Calculated properties

We ran r2SCAN+rVV10 on GeV3OS4 [P2/m, monoclinic] and found that its V/N is 16.6 Å3/atom. When CuAuO(SeO3) [P-1] is calculated with r2SCAN+rVV10, the V/N is 14.0 Å3/atom. We ran r2SCAN meta-GGA on Cr2MnGe [I4/mmm, tetragonal] and found that its V/N is 13.8 Å3/atom. We ran r2SCAN meta-GGA on ScB [R-3m, rhombohedral] and found that its V/N is 13.6 Å3/atom. We ran r2SCAN meta-GGA on Sc3Ge2 [P21/c] and found that its V/N is 20.1 Å3/atom. When ThMo2N5 [Pmmn, orthorhombic] is calculated with r2SCAN meta-GGA, the V/N is 14.0 Å3/atom. When CaFe2(CO3)4 [P-1, triclinic] is calculated with r2SCAN meta-GGA, the V/N is 11.1 Å3/atom. When Ca3YW6Si8 [P1] is calculated with r2SCAN meta-GGA, the V/N is 16.6 Å3/atom. We ran r2SCAN meta-GGA on BaZrWN4 [C2/c, monoclinic] and found that its V/N is 16.5 Å3/atom. We ran r2SCAN+rVV10 on CrHfO5 [P4/n, tetragonal] and found that its V/N is 13.2 Å3/atom. We ran r2SCAN meta-GGA on Ca2La3Fe2Nb2P2N7 [I4/mmm, tetragonal] and found that its V/N is 15.7 Å3/atom. We ran r2SCAN meta-GGA on La21Fe8C12Sb7 [Fm-3m, cubic] and found that its V/N is 23.5 Å3/atom. In experiments on it, the volume is 23.02 Å³/atom (293 K, diffraction). When Mn13O16(PO4)2 [I4122] is calculated with r2SCAN+U, the V/N is 10.7 Å3/atom. We ran r2SCAN+U+rVV10 on MnFe4In5O15 [Cmcm] and found that its V/N is 11.7 Å3/atom. When CsSr4YAs4 [P1, triclinic] (without spin polarization) is calculated with r2SCAN meta-GGA, the V/N is 41.8 Å3/atom. When CsRb3Cr3VCl12 [R-3, rhombohedral] is calculated with r2SCAN+rVV10, the V/N is 24.6 Å3/atom. We ran DFT (PBEsol) on Fe4Ni3PtSi16 [P4/mmm] and found that its V/N is 13.1 Å3/atom. We ran r2SCAN meta-GGA on CaTiF6 [Fm-3m, cubic] and found that its V/N is 17.5 Å3/atom. Experiment gives CaTiF6 (R-3m) a volume of 16.99 Å³/atom (diffraction). We ran r2SCAN+rVV10 on Y2Zr2O2N2I3F [C2/m, monoclinic] and found that its V/N is 21.2 Å3/atom. When Sr2ScO3 [I4mm, tetragonal] is calculated with r2SCAN meta-GGA, the V/N is 17.8 Å3/atom. When perovskite KNiF3 [Pm-3m] is calculated with r2SCAN+U, the V/N is 12.9 Å3/atom. We ran r2SCAN+D4 on La2PtBiSb [R3m, rhombohedral] and found that its V/N is 29.7 Å3/atom. We ran r2SCAN meta-GGA on Sr2YAlO5 [P21/c] and found that its V/N is 14.1 Å3/atom. When Zr2C [R-3m, rhombohedral] (without spin polarization) is calculated with r2SCAN meta-GGA, the V/N is 17.3 Å3/atom. We ran r2SCAN meta-GGA on Cu5Si3 [P21/m, monoclinic] and found that its V/N is 13.0 Å3/atom. When Al2Te2S [P41, tetragonal] is calculated with r2SCAN+rVV10, the V/N is 29.5 Å3/atom. We ran r2SCAN+U on AgCuFeCrO4 [Pmm2, orthorhombic] and found that its V/N is 11.7 Å3/atom. We ran r2SCAN meta-GGA on V9Cr3Ni4 [P42/mmc, tetragonal] and found that its V/N is 12.4 Å3/atom. We ran r2SCAN+rVV10 on YMgCuAs2 [P3m1, trigonal] and found that its V/N is 20.3 Å3/atom. When Cu2FeGaRh2O7 [R3m, rhombohedral] is calculated with r2SCAN+U+rVV10, the V/N is 11.2 Å3/atom. We ran r2SCAN meta-GGA on ThMnAsN [P4/nmm, tetragonal] and found that its V/N is 19.0 Å3/atom. When GeO [Cmcm, orthorhombic] (without spin polarization) is calculated with r2SCAN+rVV10, the V/N is 16.0 Å3/atom.